Computed values

crystal & symmetry & case & functional & remark & result & expt. \\
\hline
orthorhombic FeCoTe₂ & Imm2 & under biaxial strain of -1.2% in the (001) plane & GGA-PBEsol & - & lattice constant a 3.887 angstrom; b lattice parameter 10.08 angstrom; lattice constant c 6.887 angstrom; crystallographic density D$_{x}$ 9.108 g/cm³; average nearest-neighbor distance ⟨d$_{NN}$⟩ 2.518 angstrom; d$_{min}$(Te–first shell) 2.565 angstrom & - \\
tetragonal Gd$_{2}$Co$_{2}$AlAs & #99 & - & GGA-PBE & - & cell volume per atom 18.9 Å^3/atom & - \\
hexagonal WMoSe$_{4}$ & #187 & under biaxial strain of -0.75% in the (0001) plane & GW (G₀W₀@PBEsol) & - & computed VBM–CBM gap 1.17 eV & Mo0.5W0.5Se2 (monolayer, P63/mmc): optical gap 1.57 eV (monolayer, 300 K, photoluminescence) \\
GeSc$_{2}$SeTe$_{3}$ & - & atomically thin sheet & rev-vdW-DF2 & doubtful & conduction band minimum below the vacuum level 4.86 eV & - \\
cubic cobalt & #225 & - & LAK & - & net magnetization 1.89 μB per atom & saturation moment per atom 1.751 μB (fcc, extrapolated from measurements above the hcp-fcc transformation) \\
CoPdNi2Ge4 & Pm & -1.5% uniaxial strain along [100] & optB86b-vdW & - & computed VBM–CBM gap 0.00 eV & - \\
cubic rubidium cadmium fluoride & #221 & - & SevenNet-0 (machine-learned potential) & without LO-TO splitting & highest phonon wavenumber at q = 0 (without LO–TO splitting) 357 cm-1 & - \\
monoclinic IrNi$_{3}$GeSi$_{3}$ & #6 & - & PET-OMat-S (machine-learned potential) & - & cell volume per atom 13.2 Å^3/atom & - \\
PtCoSTe & R3m & - & rev-vdW-DF2 & - & mean density of states in a window of roughly ±0.2 eV centred on E$_{F}$ 0.857 states/eV per atom; mean magnitude of the group velocity on the Fermi surface 3.497 10⁵ m/s & - \\
HfTi5C3N3 & Cm & +2.4% biaxial strain in the (100) plane & r²SCAN & - & distance from nitrogen to the furthest atom in its first coordination sphere 2.255 angstrom; lattice strain Δd/d$_{0}$ of the (100) planes -1.115 % & - \\
hexagonal Ta$_{2}$Nb$_{2}$CrWN$_{6}$ & #174 & - & PET-OMat-S (machine-learned potential) & without LO-TO splitting & highest phonon wavenumber at q = 0 (without LO–TO splitting) 667 cm-1 & - \\
orthorhombic CaSrZr$_{2}$O$_{6}$ & #38 & - & MACE-MPA-0+D3(BJ) (machine-learned potential) & - & ΔH$_{f}$ -3.39 eV atom⁻¹ & - \\
cubic Sn$_{4}$C$_{3}$Ge & #215 & - & SevenNet-0 (machine-learned potential) & - & frequency of the lowest Γ-point optical mode (negative values denote imaginary frequencies) 84.59 cm-1 & - \\
monoclinic indium monoselenide & - & - & PBE+D3(BJ) & - & modulus of rigidity (Hill average) 18.73 GPa; VRH Young's modulus 47.33 GPa; structural energy difference relative to the R3m form -2.03 meV atom⁻¹; ν (Hill average) 0.263 & - \\
VSnSe$_{4}$ & - & atomically thin sheet, in-plane uniaxial ε = -2%, ⊥ shortest lattice translation & GGA-PBEsol & - & work function φ 5.34 eV & - \\
trigonal MgCdSe$_{2}$ & #156 & - & SevenNet-l3i5 (machine-learned potential) & - & cell volume per atom 28.5 Å^3/atom & - \\